crystal, symmetry, system, experimental value, method, remark, result
Al1 B1 Bi1 Pd6, "P-6, #174", -, -, PET-OMat-S (machine-learned potential), without LO-TO splitting, top zone-centre optical mode 389 cm^-1
Cl2 P2 Pt1 Ti1, "P2/m, #10", -, -, PBEsol, -, calculated band gap E_g 0.0 eV
ordered Ge0.25Si0.75, "Pmn2_1, #31", -, "Ge0.25Si0.75 (diamond-type random alloy, Fd-3m): highest zone-centre phonon 502 cm⁻¹ (film, 300 K, Raman scattering)", r2SCAN, without LO-TO splitting, top zone-centre optical mode 498 cm^-1
lutetium disilicide, "P6/mmm, #191", +0.5% biaxial strain in the (0001) plane, unstrained LuSi2 (P6/mmm): volume 16.31 Å³/atom (diffraction), PBE, -, atomic volume 18 Å³/atom
TaWMo2P4, Amm2, +2% biaxial strain in the (001) plane, -, r2SCAN, -, lattice constant a 3.318 Å; unit cell dimension b 6.566 Å; cell parameter along the c axis 11.12 Å; volumetric mass density 9.331 g cm⁻³; average nearest-neighbor distance ⟨d_NN⟩ 2.482 Å; minimum distance from P to its nearest neighbors 2.468 Å
TlInNP, R3m, at 1.5 GPa, -, PBEsol, -, relative volume variation -1.791 %
Ga1 In1 O3, "Cm, #8", -, -, vdW-DF-C09, -, CBM effective mass 0.19 m₀
Mo2 S6 W1, -, nanosheet, -, HSE06@PBE, -, calculated band gap E_g 2.3 eV